Computed values

PBEsol predicts that ordered Zr0.75Hf0.25O2 in P-4m2 (lattice parameters set to Zr3TiO8 values) has an average nearest-neighbour interatomic distance of 2.063 Å and an average Hf-site bond length (4 nearest neighbors) of 2.055 Å.
PET-OMat-S+D3(BJ) (machine-learned potential) predicts that In5BN6 in P31m has a heat of formation of -0.1 eV atom⁻¹.
HSE06+D3(BJ) predicts that zinc blende gallium nitride in F-43m has a calculated energy gap of 2.8 eV. As measured, it has a band gap of 3.28 eV (zincblende, 0 K).
LDA predicts that ordered MoSe1.5Te0.5 in P-3m1 (remark: doubtful: the gap is so narrow that the bands may be inverted) has an electron effective mass of 0.62 m_e.
PBE gives LiMg2Pt in Fm-3m (ε_biax = +2% in the (111) plane) a lattice constant a of 6.493 Å, a ρ of 6.084 g/cc, an average nearest-neighbour interatomic distance of 2.759 Å, a shortest Li–neighbor distance in the first coordination shell of 2.761 Å, a longest Li–neighbour distance in the first coordination sphere of 2.828 Å and an ε⊥ (normal to the (111) plane) of -0.803 %.
SevenNet-0 (machine-learned potential) predicts that Mn2AuZn in P4/mmm (uniaxial strain ε = +1.5% along [110]) (remark: not the ground state) has an atomic volume of 16 Å^3/atom.
GW (G₀W₀@LDA) predicts that orthorhombic calcium bromide (uniaxial strain ε = +1% along [010]) has a calculated energy gap of 6.8 eV.
LDA predicts that Sc2CS in R3m (remark: doubtful; without LO-TO splitting) has a top zone-centre optical mode of 668 1/cm.
PBEsol predicts that ordered Si0.125Ge0.875 in Pmm2 has a heat of formation of 0.0 eV atom⁻¹.
SevenNet-l3i5+D3(BJ) (machine-learned potential) gives ordered In0.75Ga0.25N in Cm (ε_biax = +1.2% in the (100) plane) a strain energy of 3.416 meV/atom and an average in-plane stress (σxx + σyy)/2 (tensile > 0) of 3.056 GPa.
r2SCAN predicts that ordered LaAl1.5In0.5 in Pmm2 (+2% biaxial strain in (001), no Poisson relaxation) has a DOS within ~0.2 eV of EF of 0.497 states/eV per atom.
r2SCAN predicts that RuRhAg2 in P4/mmm has a DOS within ~0.2 eV of EF of 1.509 states/eV per atom and an average Fermi velocity of 2.759 10⁵ m/s.
LDA predicts that Fe2Ge3 in P-4c2 has an atomic volume of 13 Å^3/atom.
r2SCAN+D3(BJ) predicts that Li2S (lithium sulfide) in Fm-3m (lattice parameters set to Li2Se values) has a bulk modulus B0 of 24 GPa. Experimentally, unstrained Li2S (Fm-3m) has a bulk modulus of 52 GPa.
rev-vdW-DF2 gives α-germanium selenide (uniaxial strain ε = +0.75% along [001]) an atomic volume of 24 Å^3/atom. In experiments on unstrained GeSe (Pnma), the volume is 22.91 Å³/atom (diffraction).
PBEsol gives TaNbCN in P3m1 (+1.2% uniaxial strain along [0001]) an atomic volume of 11 Å^3/atom.